DFT results

crystal & symmetry & case & functional & remark & result & lab value \\
\hline
LiHfRhGe & F-43m & - & MACE-MPA-0 (machine-learned potential) & - & average volume per atom 15 A^3/atom & - \\
VS & F-43m & - & DFT-r2SCAN & - & D_calc 3.537 g/cc; avg. NN distance rNN 2.330 Å; lattice parameter a 5.382 Å; minimum pair distance r_min around V sites 2.330 Å & VS (phase not stated): density 4.89 g/cm³ (specific gravity) \\
InAl2P3 & C2/m & P = 0.5 GPa & DFT-HSE06 & - & calculated min. direct gap 1.312 eV & - \\
Li2CdSTe & P3m1 & - & PET-OMat-S (machine-learned potential) & - & c44 9.47 GPa; VRH Poisson's ratio 0.339; speed of sound (longitudinal, polycrystalline) 3.258 km/s; polycrystalline transverse sound velocity 1.608 km/s; Debye temperature (elastic) 189.6 K & - \\
K4NiPtSe4 & Cm & - & evGW0@PBEsol & - & calculated energy gap 1.7 eV & - \\
RhCo4Ga5 & P4/mmm & -0.5% axial strain in the [001] direction & DFT-PBEsol & - & average volume per atom 12 A^3/atom & - \\
Pb3MgSe4 & I4/mmm & - & DFT-PBEsol & - & c33 138.0 GPa; c44 18.48 GPa; 50th-percentile optical transition energy 2.569 eV; VRH Poisson's ratio 0.271; speed of sound (longitudinal, polycrystalline) 3.567 km/s; polycrystalline transverse sound velocity 2.000 km/s & - \\
PtMoO4 & Pnc2 & - & PET-MAD-S 1.6 (machine-learned potential) & - & average volume per atom 11 A^3/atom & - \\
Ti4CrCu3 & P4/mmm & - & PET-OMat-S (machine-learned potential) & - & Hill shear modulus 32.58 GPa; E_Hill 89.98 GPa; c11 157.4 GPa; c12 114.8 GPa; c13 112.5 GPa; c33 142.4 GPa & - \\
LiVPtHg & F-43m & - & DFT (LDA) & without LO-TO splitting & highest-frequency Γ mode without LO–TO splitting 394 1/cm & - \\
Ti2PtPdGa2 & P-6m2 & - & SevenNet-l3i5 (machine-learned potential) & - & Hill shear modulus 26.53 GPa; E_Hill 75.37 GPa; c11 217.7 GPa; c12 169.7 GPa; c13 118.6 GPa; c33 192.8 GPa & - \\
BaZnSb2 & P4/nmm & under biaxial strain of +1.6% in the (001) plane & rev-vdW-DF2 & doubtful & D(E) averaged from about 0.2 eV below to about 0.2 eV above EF 0.174 states/eV per atom & - \\
TiCoGe & P-62m & P = 2.5 GPa & DFT-r2SCAN & - & lattice parameter a 6.144 Å; length of lattice vector c 3.675 Å; D_calc 7.439 g/cc; avg. NN distance rNN 2.443 Å; shortest Co–neighbor distance in the first coordination shell 2.369 Å; distance from cobalt to the furthest atom in its first coordination sphere 2.939 Å & TiCoGe (Fe2P type, hexagonal, P-62m) at ambient pressure: a = 6.222, c = 3.727 Å (X-ray diffraction) \\
C6H16O14 & P-1 & P = 4 GPa & HSE06+D3 & - & lattice parameter a 5.945 Å; b-axis lattice constant 6.565 Å; length of lattice vector c 7.009 Å; D_calc 2.200 g/cc; avg. NN distance rNN 1.051 Å; shortest H–neighbor distance in the first coordination shell 0.972 Å & - \\
rosiaite (PbSb2O6) & - & -0.75% axial strain in the [1-100] direction & DFT (LDA) & - & average volume per atom 15 A^3/atom & unstrained PbSb2O6 (P-31m): volume 14.54 Å³/atom (diffraction) \\
BAl2P2As & P3m1 & - & HSE12s & - & calculated energy gap 1.7 eV & - \\
SrTi3O7 & P21/m & +1% uniaxial strain along [100] & DFT-HSE06 & - & calculated min. direct gap 4.365 eV & - \\
ordered In0.8Ga0.2Sb & I-4 & - & DFT-PBEsol & - & lattice parameter a 10.18 Å; length of lattice vector c 6.442 Å; D_calc 5.664 g/cc; avg. NN distance rNN 2.738 Å; shortest In–neighbor distance in the first coordination shell 2.815 Å; distance from indium to the furthest atom in its first coordination sphere 2.826 Å & - \\
MnN & I4/mmm & under biaxial strain of +1% in the (001) plane & DFT-r2SCAN & - & average volume per atom 9 A^3/atom & - \\
Ta2VFe3 & P6_3/mmc & - & optB88-vdW & - & calculated energy gap 0.0 eV & - \\
Rb2GeBr2I2 & I4/mmm & under biaxial strain of -2% in the (001) plane & DFT-HSE06 & - & calculated energy gap 1.6 eV & - \\
1T-TiS2 & P-3m1 & -2% uniaxial strain along [0001] & r²SCAN+D3(BJ) & - & average strain perpendicular to the loading direction 0.127 % & - \\
In3PAsSb & Pm & under biaxial strain of +2% in the (001) plane & DFT (LDA) & - & strain energy Es 8.127 meV per atom; direction-averaged in-plane stress σip (positive for tension) 2.183 GPa & - \\
Mg4CdZnS6 & P2/m & at 8 GPa & DFT-HSE06 & - & lattice parameter a 6.237 Å; b-axis lattice constant 3.596 Å; length of lattice vector c 8.793 Å; D_calc 3.936 g/cc; avg. NN distance rNN 2.524 Å; shortest Mg–neighbor distance in the first coordination shell 2.504 Å & - \\
Ta4Al3 & I4/mmm & - & DFT-r2SCAN & - & heat of formation -0.1 eV per atom & - \\
BaAgSeF & P4/nmm & - & DFT (LDA) & - & effective mass of electrons 0.27 m0 & - \\
NbW4CrN6 & P-6m2 & ferromagnetic (10-10) planes stacked antiferromagnetically & DFT-PBEsol & doubtful: the cells may be in different spin or electronic states, so their differences needn't come from the stated change & energy difference ΔE relative to the ferromagnetically initialised solution -154.3 meV per Cr atom & - \\
Rh2RuAl4 & R3m & under biaxial strain of +2% in the (0001) plane & optB86b-vdW & doubtful: the average over energy may be far from the value at the Fermi level itself, and can even change the other way & D(E) averaged from about 0.2 eV below to about 0.2 eV above EF 0.725 states/eV per atom & - \\
orthorhombic NaBF4 & - & - & DFT-PBEsol & - & static dielectric constant κ 4 & - \\
Ir3WO8 & Immm & - & DFT-r2SCAN & - & D_calc 11.32 g/cc; avg. NN distance rNN 1.961 Å; lattice parameter a 6.296 Å; b-axis lattice constant 6.393 Å; length of lattice vector c 6.475 Å; avg. NN distance at the W site (6 neighbors) 1.953 Å & - \\
C6H6Cl6FeO9Ru2 & P-1 & P = 1 GPa & r²SCAN+rVV10 & - & maximum local spin moment 3.493 μ_B & - \\
Sc2AsSe & Pmmn & - & DFT-r2SCAN & - & D(E) averaged from about 0.2 eV below to about 0.2 eV above EF 0.383 states/eV per atom; Hill shear modulus 58.50 GPa; E_Hill 143.5 GPa; VRH Poisson's ratio 0.226; speed of sound (longitudinal, polycrystalline) 5.789 km/s; polycrystalline transverse sound velocity 3.443 km/s & - \\